Computed values

Calculations on La₂Pd₆Sn (space group No. 164) with DFT (r2SCAN) yield an energy of formation of -0.80 eV/atom.
With DFT (r2SCAN), we obtain for Hg substituting for Zn (8-fold site) in Sc5CoZn4 (space group P4/mmm) (1 in 16) a density of states within about 0.4 eV of the Fermi level of 0.660 states/eV per atom and a spin polarisation near the Fermi level of 4.21 %.
With DFT (r2SCAN), we obtain for the (111) surface plane of cubic rubidium hexaiodopalladate (thickness t = 19.1 Å) an electron affinity of 5.49 eV.
With HSEsol, we obtain for CsCl-type YIn a density of states within about 0.4 eV of the Fermi level of 0.446 states/eV per atom.
Calculations on the (101̄1) surface plane of Ta₅Ni₈ (space group No. 166) (thickness t = 12.2 Å) with hybrid DFT (HSE06) yield a density of states within about 0.2 eV of the Fermi level of 0.612 states/eV per atom.
With HISS, we obtain for layered perovskite distrontium ruthenate (space group No. 139) a calculated band gap of 0.00 eV.
With r2SCAN0, we obtain for the neutral magnesium self-interstitial in MgZn₃Se₃Te (space group No. 156) (supercell of 32 atoms) a calculated widest gap near the Fermi level of 1.784 eV and a calculated gap between filled and empty levels of 1.784 eV.
With revTPSS, we obtain for Ni2In-type Zr₂Al an energy of formation of -0.38 eV/atom.
With hybrid DFT (HSE06), we obtain for a neutral selenium monovacancy in a sheet of In₂S₂Se (supercell of 35 atoms) a calculated widest gap near the Fermi level of 1.505 eV and a calculated gap between filled and empty levels of 0.000 eV.
As measured, BiNbO4 (P-1) has a band gap of 3.36 eV (powder, diffuse reflectance). With DD-r2SCANH, we obtain for β-bismuth niobate a calculated widest gap near the Fermi level of 4.290 eV and a calculated gap between filled and empty levels of 4.290 eV.
Calculations on a freestanding sheet of USb₂O₆ (space group No. 12) (1 ML) with rVV10 (remark: doubtful) yield a mean electron mass of 5.22 m_e.
Calculations on the (010) surface plane of Ga₂Ge₂O₇ (space group No. 14) (thickness t = 4.9 Å) with DFT-PBEsol yield a calculated band gap of 2.04 eV.
With DFT (LDA), we obtain for a tin substitutional on indium (site 1 of 2) in Pd₁₂CuIn₃ (space group No. 123) (1 out of 6) (remark: doubtful: it includes the strain energy of another functional's geometry) a substitution energy of -0.31 eV.
Calculations on a bromine substitutional on sulfur in MgZn₃STe₃ (space group No. 38) (1 out of 4) with SCAN+rVV10 (remark: doubtful: it includes the strain energy of another functional's geometry) yield a substitution energy of 0.87 eV.
Calculations on Cs₂K₃CuBi₂ (space group No. 160) with r2SCANh yield a calculated band gap of 1.19 eV.
With PET-OMAD-S (machine-learned potential), we obtain for the (112̄0) surface plane of BaHfAu₂Ga₂ (space group No. 187) (thickness t = 6.7 Å) a surface energy of 1.14 J/m2.
In experiments on InSe (P-6m2), the optical gap is 1.9 eV (film, 2 layers, 300 K, photoluminescence). Calculations on a sheet of ε-InSe (space group P-6m2) (1 layer) with PBEsol+D3(BJ) yield a calculated smallest direct gap of 1.623 eV.
Calculations on neutral arsenic on the gallium site (site 2 of 3) in In₅Ga₃As₄Sb₄ (space group No. 1) (32-site supercell, all Δμ = 0 relative to the elemental phases) with hybrid DFT (HSE06) (remark: doubtful: it includes the strain energy of another functional's geometry) yield a defect formation energy of 1.60 eV.
Experimentally, ZrAl3 (Pm-3m) has a = 4.05 Å (L12 (Cu3Au type), metastable phase). Calculations on L12 zirconium trialuminide with DFT (r2SCAN) yield a lattice constant a of 4.085 Å.
Calculations on the (110) surface plane of SrO₂ (strontium peroxide) (space group No. 71) (thickness t = 9.1 Å) with r2SCAN+rVV10 yield a surface energy of 0.62 J/m2.
With TPSSh, we obtain for a neutral yttrium monovacancy in Y₂CI₂ (space group No. 164) (supercell of 45 atoms) (remark: doubtful: differences from other cells or methods may come from unequal k-meshes, smearings or other settings) a largest spin moment on one atom of 0.251 μB.
With SCAN+rVV10, we obtain for Rb₆AsBi (space group No. 187) an energy of formation of -0.39 eV/atom.
With DFT-PBEsol, we obtain for Ca₅Pd₂ (space group No. 15) an energy of formation of -0.46 eV/atom.
In experiments on RbAuI4O12 (C2), the band gap is 2.5 eV. Calculations on RbAuI₄O₁₂ (space group No. 1) with hybrid DFT (HSE06) yield a calculated widest gap near the Fermi level of 3.808 eV and a calculated gap between filled and empty levels of 3.808 eV.